Calculations on Cs2CuNbSe4 (Fddd) with PBE yield a unit-cell parameter a of 5.820 Å. When it is measured, a = 5.804, b = 14.486, c = 25.418 Å (293 K, X-ray diffraction, on the paper's own axes).
Calculations on NbBr5 (P-1) with B3LYP (remark: it relaxed far from the starting structure) yield a unit-cell parameter a of 11.124 Å, a lattice parameter b of 11.681 Å, a c of 14.066 Å, an α of 113.88 degrees, a β angle of 89.30 degrees and an angle between the a and b axes of 116.68 degrees.
Calculations on cadmium antimonide (Pbca) with PBEsol yield a unit-cell parameter a of 6.439 Å, a lattice parameter b of 8.256 Å and a c of 8.544 Å. In the lab, CdSb (Pbca) shows a = 6.471, b = 8.253, c = 8.526 Å (quoted from Almin, on the paper's own axes).
Calculations on YSi2 (P6/mmm) with vdW-DF3-opt2 yield a unit-cell parameter a of 4.088 Å and a c of 3.922 Å. When it is measured, a = 3.85, c = 4.14 Å (diffraction).
With RPBE, we obtain for PtAs2 (Pa-3) a unit-cell parameter a of 6.095 Å. Experiment gives it a = 5.957 Å (pyrite).
With revPBE+D3, we obtain for CsSbS2 (P21/c) a unit-cell parameter a of 7.573 Å, a lattice parameter b of 9.747 Å, a c of 7.167 Å and a β angle of 102.72 degrees. In the lab, it shows a = 7.715, c = 7.059 Å (structure determination, on the paper's own axes).
With revPBE+D3, we obtain for ErBiW2O9 (Pnma) a unit-cell parameter a of 32.029 Å, a lattice parameter b of 5.653 Å and a c of 3.954 Å. When it is measured, a = 32.112, b = 5.64, c = 3.958 Å (293 K, diffraction, on the paper's own axes).
With PBE0, we obtain for demicheleite-(I) (bismuth sulfoiodide) (remark: it relaxed far from the starting structure) a unit-cell parameter a of 8.797 Å, a lattice parameter b of 4.175 Å and a c of 10.960 Å. In the lab, it shows a = 8.513, b = 4.176, c = 10.262 Å (powder X-ray diffraction, on the paper's own axes).
With PBE, we obtain for siderite (iron carbonate) (R-3c) a unit-cell parameter a of 4.717 Å and a c of 15.473 Å. In experiments on it, a = 4.69, c = 15.3 Å (siderite).
Calculations on chalcostibite copper antimony disulfide with MS2 yield a unit-cell parameter a of 6.046 Å, a lattice parameter b of 3.797 Å and a c of 14.251 Å. Experiment gives CuSbS2 (Pnma) a = 6.016, b = 3.797, c = 14.499 Å (diffraction, on the paper's own axes).
Calculations on cubic Laves phase MgCu2 with r²SCAN0 yield a unit-cell parameter a of 7.011 Å. Experiment gives MgCu2 (Fd-3m) a = 7.04 Å (Cu2Mg type (C15)).
With vdW-DF-cx, we obtain for Ba2NiWO6 (Fm-3m) a unit-cell parameter a of 8.026 Å. Experimentally, it has a = 8.067 Å (powder XRD).